1. Ta2O5 (110) (space group #65), film thickness 7.4 Å: optB88-vdW electron affinity (EA) 4.11 eV; vs experiment: Ta2O5 (phase not stated): electron affinity = 3.3 eV
2. Si3Ge3N8 (space group C2): PBE me* 0.34 mₑ
3. HfSn3S8 (space group #8), neutral Sn self-interstitial (Sn_i), 24-atom supercell, referenced to the pure elements: r²SCAN+D3(BJ) (remark: doubtful) ΔEf 0.41 eV
4. NbW3Se8 (space group Pm): r²SCAN+D3(BJ) average volume per atom 21.0 Å³ per atom
5. AlBP2 (space group #115): PBEsol length of lattice vector a 3.472 Å, unit-cell edge length c 5.222 Å
6. SiGeC2 (110) (space group #123), film thickness 8.5 Å: PBE mean nearest-neighbour (NN) spacing 2.062 Å, slab thickness between the outermost nuclei 6.608 Å, shortest interatomic distance 1.986 Å
7. Sb2SeTe2 (space group #160), 2D sheet, 3L: PBE+D3(BJ) (remark: doubtful) electron affinity (EA) 4.05 eV
8. BiSbTe3, sheet: LDA IP 5.31 eV
9. Ni3Al5 (space group #12): PBEsol ΔHf -0.33 eV atom⁻¹
10. InGaS2 (space group P-3m1), sheet, 2 layers: r²SCAN+D4 electron affinity (EA) 4.14 eV
11. K (space group Im-3m): r²SCAN+D3(BJ) average volume per atom 73.8 Å³ per atom; vs experiment: volume = 75.62 Å³/atom (diffraction)
12. ε-Au3In (100), film thickness 7.1 Å: PBE (remark: doubtful: it includes the strain energy of another functional's geometry) surface formation energy 0.52 J m⁻²
13. AgInSe2 (100) (space group #129), film thickness 3.9 Å: PBEsol DOS within ~0.2 eV of EF 0.210 states/eV per atom
14. η-AuSn4 (001) (space group #68), film thickness 10.0 Å: PBEsol workfunction 4.24 eV
15. Li2ZnSnSe4 (space group #82), Bi substitutional on Zn (Bi_Zn), 1 of 4 replaced: MACE-MPA-0 (machine-learned potential) substitution energy E_sub 1.43 eV
16. chalcopyrite CdSnAs2 (space group I-42d), (110) surface, 4.3 Å film: HSE06 computed Eg^dir 1.775 eV; vs experiment: bulk CdSnAs2 (chalcopyrite, I-42d): band gap = 0.26 eV
17. NiPt (11-20) (space group #166), film thickness 6.8 Å: PBE mean nearest-neighbour (NN) spacing 2.542 Å, slab thickness between the outermost nuclei 5.295 Å, shortest interatomic distance 2.471 Å
18. Cd2ZnS3 (100) (space group #5), film thickness 18.0 Å: Stillinger-Weber (force field) surface formation energy 1.00 J m⁻²
19. LiRhAl2 (110) (space group #225), film thickness 6.4 Å: PBE (remark: doubtful: it includes the strain energy of another functional's geometry) surface formation energy 1.31 J m⁻²
20. CdHg3Te4 (space group #215): r²SCAN ΔHf -0.29 eV atom⁻¹
21. GaAlNP (space group R3m), Ge substituting for Al, 1 in 7: PBE length of lattice vector a 3.568 Å, unit-cell edge length c 17.53 Å, average distance from the dopant site to its nearest neighbor 1.933 Å, relative change in mean atomic volume 1.029 %
22. bcc Fe (111) (space group #229), film thickness 8.1 Å: PBEsol mean nearest-neighbour (NN) spacing 2.351 Å, slab thickness between the outermost nuclei 7.050 Å, shortest interatomic distance 2.321 Å
23. rhombohedral Sb2Se3 (space group #166), 2D sheet, 2L: PBE+D3(BJ) mean nearest-neighbour (NN) spacing 2.829 Å, thickness between the outermost atoms 16.28 Å, mean interlayer d-spacing 9.412 Å
24. ZrNbCN (space group P3m1), (11-20) surface, 7.8 Å film: PBEsol computed energy gap 0.00 eV